Calculated properties

- La2WO6 (space group P-3): r2SCAN+U mean atomic volume 13.7 Å3/atom; vs lab value: La2WO6 (Pmn21): volume 15.04 Å³/atom (298 K, diffraction)
- ordered MgSe0.5S0.5 (space group Pmma): r2SCAN meta-GGA formation enthalpy -1.52 eV/atom
- LiAlC (space group P4_2/mmc), spin-paired calculation: r2SCAN meta-GGA theoretical smallest direct band-gap energy E_g,dir 0.84 eV
- Be9Sc2N8 (space group P6_3/mmc): HSE06 hybrid DFT theoretical smallest direct band-gap energy E_g,dir 3.64 eV
- Sc2Te2Se (space group Fddd): r2SCAN meta-GGA modulus of rigidity (G) 28 GPa, tensile modulus 70 GPa
- LiLa3Mg2Ag3As6 (space group P31m), neutral Mg vacancy, Mg-rich: r2SCAN meta-GGA ΔE_f 3.44 eV
- W2FeOsGe2 (space group P-4m2), (100) surface, spin-paired calculation: r2SCAN meta-GGA surface energy γ 2.78 J m-2
- CuMg13HfTaMo4N20 (space group P2_1), (100) surface: r2SCAN meta-GGA surface energy γ 1.23 J m-2
- Zn12ScZrTi4O7N11 (space group Pc), (010) surface: r2SCAN meta-GGA (remark: on (010), C next to Sc, H to O and Sc) DFT-r2SCAN reaction barrier for CH4 dissociation from the adsorbed molecular precursor 0.84 eV, kinetic barrier to dissociative adsorption of CH4 gas with the r2SCAN meta-GGA 0.47 eV, transition-state energy E_TS for dissociative adsorption of CH4 (r²SCAN) 0.47 eV
- Hf3Os2AuBi (space group I4/mmm): r2SCAN meta-GGA formation enthalpy -0.55 eV/atom
- MgHfAs2 (space group R-3m): DFT (PBEsol) ρ_calc 7.30 g/cc, decomposition energy (negative if stable) 41 meV/atom, total DOS at the Fermi energy 0.20 per eV per atom
- Cs2Ir2Cu4P5 (space group I4/mmm): DFT (PBEsol) magnetization M 0.00 μ_B/atom
- TlPa3O8 (space group R-3m): r2SCAN+rVV10 mean atomic volume 14.9 Å3/atom
- Li16Ca8Si7O28(O2)2 (space group I-42m), (001) surface: r2SCAN meta-GGA surface energy γ 0.92 J m-2
- OsIr2 (space group P4/mmm), (111) surface: r2SCAN+rVV10 surface energy γ 3.61 J m-2
- RbLiO (space group P4/nmm): optB86b-vdW formation enthalpy -1.52 eV/atom